{"compound": "Pt2CuAl", "space_group": "P4/mmm, #123", "system": "Rh_{Cu}, substitution level 1/8", "method": "r²SCAN", "unit-cell parameter a [Å]": 3.944, "lattice parameter c [Å]": 3.562, "mean dopant–neighbour distance over the 12 closest atoms [Å]": 2.715, "ΔV_atom/V_atom [%]": 0.738}
{"compound": "Zr5Pb3P", "space_group": "P6_3/mcm, #193", "method": "r²SCAN", "unit-cell parameter a [Å]": 8.684, "lattice parameter c [Å]": 6.049}
{"compound": "In3Ga3P5As", "space_group": "Pm, #6", "method": "r²SCAN", "unit-cell parameter a [Å]": 7.000, "cell length b [Å]": 4.033, "lattice parameter c [Å]": 9.929}
{"compound": "double perovskite Sr2CeIrO6", "method": "PBEsol", "unit-cell parameter a [Å]": 5.789, "cell length b [Å]": 5.843, "lattice parameter c [Å]": 9.991, "lab value": "a = 5.824, b = 5.84 Å (powder, 4 K, neutron Rietveld, on the paper's own axes)"}
{"compound": "HfIrAl5", "space_group": "P4/mmm, #123", "system": "Ta_{Hf}, substitution level 1/4", "method": "r²SCAN", "unit-cell parameter a [Å]": 4.172, "lattice parameter c [Å]": 6.688, "mean dopant–neighbour distance over the 12 closest atoms [Å]": 2.882, "ΔV_atom/V_atom [%]": -0.953}
{"compound": "Y5Si3", "space_group": "P6_3/mcm, #193", "system": "Ca_{Y} (15-fold site), 10% Ca-doped", "method": "r²SCAN", "unit-cell parameter a [Å]": 8.450, "lattice parameter c [Å]": 6.474, "mean dopant–neighbour distance over the 15 closest atoms [Å]": 3.532, "ΔV_atom/V_atom [%]": 1.026}
{"compound": "TaSi3C4", "space_group": "P3m1, #156", "system": "N_{C} (site 3 of 4), substitution level 1/16", "method": "r²SCAN", "unit-cell parameter a [Å]": 3.137, "lattice parameter c [Å]": 10.59, "mean dopant–neighbour distance over the 4 closest atoms [Å]": 1.942, "ΔV_atom/V_atom [%]": -0.689}
{"compound": "In2Ga5Sb7", "space_group": "I-4m2, #119", "method": "r²SCAN", "unit-cell parameter a [Å]": 4.422, "lattice parameter c [Å]": 43.81}
{"compound": "InSn3Bi", "space_group": "P2_1/m, #11", "method": "PBEsol", "unit-cell parameter a [Å]": 7.800, "cell length b [Å]": 4.025, "lattice parameter c [Å]": 8.735, "crystal density [g/cm^3]": 8.305, "nearest-neighbor distance averaged over all atoms [Å]": 3.266, "lattice angle β of the conventional cell [degrees]": 97.56}
{"compound": "In7GaPAs7", "space_group": "P1, #1", "system": "Sb_{As} (site 5 of 7), substitution level 1/14", "method": "r²SCAN", "unit-cell parameter a [Å]": 4.273, "cell length b [Å]": 7.407, "lattice parameter c [Å]": 14.67, "mean dopant–neighbour distance over the 4 closest atoms [Å]": 2.729, "ΔV_atom/V_atom [%]": 1.385}
{"compound": "Zn7S3Se4", "space_group": "R3m, #160", "system": "Cl_{Se} (site 2 of 4), substitution level 1/12", "method": "r²SCAN", "unit-cell parameter a [Å]": 3.936, "lattice parameter c [Å]": 67.49, "mean dopant–neighbour distance over the 4 closest atoms [Å]": 2.560, "ΔV_atom/V_atom [%]": 1.012}
{"compound": "Ta4WTe10", "space_group": "Cm, #8", "method": "r2SCAN+rVV10", "unit-cell parameter a [Å]": 6.335, "cell length b [Å]": 3.657, "lattice parameter c [Å]": 35.00}